First-principles data

TaNbAs₂O₁₀ (Pm), fixed TaNbV₂O₁₀ cell | r2SCAN | mh* (harmonic average over directions) 1.766 m0
BaAg₂SnS₄ (I222), (001) plane strained biaxially by -0.5% | r2SCAN | mh* (harmonic average over directions) 0.459 m0
HfSiC2 (P63mc), -0.8% biaxial strain in the (0001) plane | mBJ (remark: doubtful) | mh* (harmonic average over directions) 1.189 m0
SrMgTi2O6 (I-42m) | PBEsol | mh* (harmonic average over directions) 1.070 m0
Ba2OCl2 (Cmmm) | mBJ (remark: doubtful) | mh* (harmonic average over directions) 5.091 m0
Al₄TeSeS₂ (Pm) | PBEsol | mh* (harmonic average over directions) 0.922 m0
InGa₃Se₄ (P3m1) | PBEsol+D3(BJ) | mh* (harmonic average over directions) 0.151 m0
BaSrTi₂O₆ (Pmm2) | PBEsol (remark: doubtful) | mh* (harmonic average over directions) 1.143 m0
SbI₃Cl₈ (P1̄) | PBE+D3(BJ) (remark: doubtful) | mh* (harmonic average over directions) 3.034 m0
Mo4S3Se5 (Pm), +1% uniaxial strain along [100], other dimensions held | GFN1-xTB (tight binding) (remark: doubtful: it relaxed to a cell whose proportions differ from the given one's by over 8%) | mh* (harmonic average over directions) 1.184 m0 | elastic strain energy 0.796 meV/atom | σ (uniaxial, tension positive) 1.300 GPa
B6O (R-3m), -4.5% uniaxial strain along [0001], other dimensions held | SCAN | mh* (harmonic average over directions) 0.475 m0 | elastic strain energy 24.55 meV/atom | σ (uniaxial, tension positive) -24.21 GPa
cubic K₂SiF₆, -1.6% uniaxial strain parallel to [001] | PBE (remark: doubtful) | mh* (harmonic average over directions) 6.171 m0
Zr₂Br₅Cl₃ (P1) | PBE+D2 (remark: doubtful) | mh* (harmonic average over directions) 1.598 m0
ScInAl2O6 (R3) | RPBE | mh* (harmonic average over directions) 2.259 m0
β-NbPO₅ (Pnma), -2% uniaxial strain parallel to [100] | PBEsol (remark: doubtful) | mh* (harmonic average over directions) 1.887 m0
TiS₃ (P2₁/m), (001) plane strained biaxially by -1.5% | GFN1-xTB (tight binding) | mh* (harmonic average over directions) 1.408 m0 [expt.: unstrained TiS3 (P21/m): hole mass = 0.37 m_e (along a, nano-ARPES)]